Simulation summary

B6N3AsP2 (Cm), +3% biaxial strain in the (001) plane, other dimensions held by LDA (remark: doubtful: the gap is so narrow that the bands may be crossed or inverted) => calculated smallest direct gap 0.281 eV
hafnium oxide (P4$_2$/nmc), -2.4% biaxial strain in the (001) plane by GW (G0W0 from LDA) => calculated smallest direct gap 6.588 eV [measured: unstrained HfO2 (phase not stated): smallest direct gap = 5.9 eV]
In$_4$SbP$_3$ (P$\bar{4}$3m) by r2SCAN => calculated smallest direct gap 0.338 eV
Ca$_2$TeSe (P4mm), P4mm order with 33% unlike pairs by HSE06 => calculated smallest direct gap 2.299 eV
orthorhombic zinc germanium nitride by SCAN => calculated smallest direct gap 2.225 eV [measured: band gap = 3.3 eV (orthorhombic)]
MgZn$_5$S$_6$ (Cm), +3% uniaxial strain along [001] by GLLB-SC => calculated smallest direct gap 3.631 eV
Ba2In2O5 (Ima2) by PBE => calculated smallest direct gap 0.909 eV [measured: optical gap = 2.94 eV (at an unstated temperature, by diffuse reflectance spectroscopy, on a polycrystal)]
Mg$_2$OsH$_6$ (Fm$\bar{3}$m) by HSE06@PBE => calculated smallest direct gap 4.628 eV